Fe5Co6Si (001) in Immm, No. 71, 11.8 Å slab; r2SCAN meta-GGA; magnetic moment per atom: 2.05 μB per atom
Zr3VTe8 in R-3m, No. 166, 2D sheet, thickness of 2 layers; DFT-LDA; magnetic moment per atom: 0.13 μB per atom
K2FeRuO6 in R3m, No. 160; SCAN+rVV10; magnetic moment per atom: 0.19 μB per atom
YPt2Ni3 in P6/mmm, No. 191; r2SCAN+rVV10; magnetic moment per atom: 0.33 μB per atom
Hf3SiN, (110)-oriented slab, thickness t ≈ 10 Å (ordered-cell indices), Ti substitution at the outermost Hf sites; DFT (PBEsol); magnetic moment per atom: 0.02 μB per atom
NaNiO2 (sodium nickelate) in Pmmn, No. 59, (100) surface plane, 8.4 Å slab; HSE06 hybrid DFT; magnetic moment per atom: 0.42 μB per atom
Pd2Ni in I4/mmm, (001) surface, 5.4 Å film; HSE06 hybrid DFT (remark: doubtful: the cells may be in different spin or electronic states, so their differences needn't come from the stated change); magnetic moment per atom: 0.64 μB per atom
L12 CrPt3; DFT (PBEsol); magnetic moment per atom: 0.66 μB per atom [experiment: net moment 0.63 μB/atom (from the magnetisation, on an annealed alloy)]
Mn2NiAl3 (110) in P4/mmm, No. 123, 5.9 Å slab; WC; magnetic moment per atom: 1.06 μB per atom
FrRuF6 in R-3m, (11-20) surface, 4.1 Å film; r2SCAN+SOC; magnetic moment per atom: 0.37 μB per atom
Co2PtNiCu4 (11-20) in P3m1, No. 156, 5.1 Å slab; r2SCAN meta-GGA; magnetic moment per atom: 0.55 μB per atom
Gd2CCl (11-20) in R-3m, No. 166, 3.6 Å slab; r2SCAN meta-GGA; magnetic moment per atom: 3.75 μB per atom
V2Te3 in R-3, No. 148; HSE06 hybrid DFT (remark: not the ground state; doubtful: the cell isn't fully relaxed); magnetic moment per atom: 0.84 μB per atom
MnNi3 (100) in I4/mmm, No. 139, 5.2 Å slab; vdW-DF2 (remark: not the ground state); magnetic moment per atom: 1.32 μB per atom
Ag2Fe2Rh8Al3Ga in I4/mmm; r2SCAN meta-GGA; magnetic moment per atom: 0.60 μB per atom
Ti2V2Mn (110) in I4/mmm, No. 139, 4.3 Å slab; r2SCAN meta-GGA (remark: doubtful); magnetic moment per atom: 0.41 μB per atom